DFT results

DFT (r2SCAN) predicts that pyrochlore Y2Ge2O7 [Fd-3m] (temperature: 300) has a lattice thermal conductivity along c at 300 K by the Boltzmann equation in r2SCAN of 7.64 W/(m K).
r2SCAN+rVV10 predicts that gold monosulfide [C2/m, No. 12] (temperature: 300) has a lattice thermal conductivity along c at 300 K by the Boltzmann equation in r2SCAN of 10.37 W/(m K).
DFT (r2SCAN) gives Be<sub>2</sub>ZnPo<sub>3</sub> [Fdd2, No. 43] (temperature: 300) a lattice thermal conductivity along c at 300 K by the Boltzmann equation in r2SCAN of 11.38 W/(m K).
DFT (r2SCAN) gives Cs<sub>3</sub>Bi<sub>2</sub>NbV<sub>2</sub>O<sub>12</sub> [Cc, No. 9] (temperature: 300) a lattice thermal conductivity along c at 300 K by the Boltzmann equation in r2SCAN of 0.77 W/(m K).
DFT (r2SCAN) predicts that ordered Mg<sub>0.25</sub>Zn<sub>0.75</sub>Se [P-43m, No. 215] (temperature: 300) has a lattice thermal conductivity along c at 300 K by the Boltzmann equation in r2SCAN of 13.23 W/(m K) and a rise in the lattice thermal conductivity in r2SCAN at 300 K with one isotope of each element of 5.4 %.
DFT (r2SCAN) predicts that Cs<sub>3</sub>Mo<sub>2</sub>N<sub>5</sub> [R-3c, No. 167] (temperature: 300) has a lattice thermal conductivity along c at 300 K by the Boltzmann equation in r2SCAN of 1.23 W/(m K).
r2SCAN+rVV10 gives ZnIn<sub>2</sub>SnN<sub>4</sub> [Pmn2<sub>1</sub>, No. 31] (temperature: 300, grain: 20) a lattice thermal conductivity along c at 300 K by the Boltzmann equation in r2SCAN of 50.20 W/(m K).
DFT (r2SCAN) predicts that CuBO<sub>2</sub> [I-4m2, No. 119] (temperature: 300) has a lattice thermal conductivity along c at 300 K by the Boltzmann equation in r2SCAN of 59.48 W/(m K).
DFT (r2SCAN) predicts that scandium oxide [R-3c, No. 167] (temperature: 300) has a lattice thermal conductivity along c at 300 K by the Boltzmann equation in r2SCAN of 15.71 W/(m K). As measured, Sc2O3 (bixbyite, Ia-3) has a thermal conductivity of 17 W/(m K) (298 K).
r2SCAN+rVV10 predicts that In2AsP [I-42d] (temperature: 300) has a lattice thermal conductivity along c at 300 K by the Boltzmann equation in r2SCAN of 34.38 W/(m K).
DFT (r2SCAN) gives Ag2CuTaTe4 [P-42m, no. 111] (temperature: 300) a lattice thermal conductivity along c at 300 K by the Boltzmann equation in r2SCAN of 3.23 W/(m K).
r2SCAN+rVV10 predicts that Cs<sub>2</sub>HgCd<sub>4</sub>SnSe<sub>8</sub> [C2/c, No. 15] (temperature: 300) has a lattice thermal conductivity along c at 300 K by the Boltzmann equation in r2SCAN of 0.23 W/(m K).
DFT (r2SCAN) predicts that InGa<sub>2</sub>N<sub>3</sub> [Cmc2<sub>1</sub>, No. 36] (temperature: 300) has a lattice thermal conductivity along c at 300 K by the Boltzmann equation in r2SCAN of 69.87 W/(m K).
r2SCAN+rVV10 gives Cs2ZnSnTe4 [C2/c] (temperature: 300) a lattice thermal conductivity along c at 300 K by the Boltzmann equation in r2SCAN of 0.21 W/(m K).
DFT (r2SCAN) predicts that AgCuSiTe<sub>3</sub> [Cc, No. 9] (temperature: 300) has a lattice thermal conductivity along c at 300 K by the Boltzmann equation in r2SCAN of 1.63 W/(m K).
DFT (r2SCAN) gives platinum disulfide [Fd-3m, No. 227] (temperature: 300) a lattice thermal conductivity along c at 300 K by the Boltzmann equation in r2SCAN of 41.51 W/(m K) and a rise in the lattice thermal conductivity in r2SCAN at 300 K with one isotope of each element of 2.0 %. In experiments on PtS2 (P-3m1), the thermal conductivity is 85.6 W/(m K) (film, 4 nm, in the basal plane, 295 K, optothermal Raman).